## rutile MgF2 [P4_2/mnm], V_Mg⁰, supercell of 24 atoms, under fluorine-rich conditions
PBE results
formation energy: 2.0 eV

## MoHfCN(11-20) surface [P3m1], 9.0-Å-thick slab
r2SCAN results
work function: 4.1 eV

## cubic perovskite NiKF3, Ba_K, dopant: Ba, 12.5%
PBEsol results
largest spin moment on one atom: 1.639 μB

## TiHfGe2Si2(100) surface [C2], 4.4-Å-thick slab
PBE results
surface energy: 1.3 J/m²

## α-quartz SiO2(0001) surface, 5.5-Å-thick slab
PBE results
calculated smallest direct gap: 3.677 eV
experiment: bulk SiO2 (P42/mnm): optical gap = 8.75 eV (single crystal, 290 K, optical absorption threshold)

## IrRhAl2 [P4/mmm]
optB88-vdW results
remark: doubtful: it includes the strain energy of another functional's geometry
formation energy: -1.0 eV per atom

## CrMoLi4O8 [Amm2], Zn_Li (site 1 of 3), site fraction 1/8
vdW-DF results
net spin moment of the cell: 1 μB
largest spin moment on one atom: 0.850 μB

## BaLiB3S6 [Cc]
PBE results
mean distance from Ba to its 10 nearest neighbours: 3.376 Å

## W12PS11Se12, sheet
r2SCAN results
remark: doubtful
electron affinity: 5.0 eV

## Cs [P63/mmc], (0001) surface, 17.6 Å film
PBE results
surface energy: 0.1 J/m²

## Y2Sc2InN5 [C2/m]
PET-OMat-S+D3(BJ) (machine-learned potential) results
bulk modulus: 173 GPa

## Se [C2], Bi substituting for Se (site 1 of 2), under +2% of biaxial strain in the (11-20) plane, 4.17% Bi
LDA results
calculated gap between filled and empty levels: 0.000 eV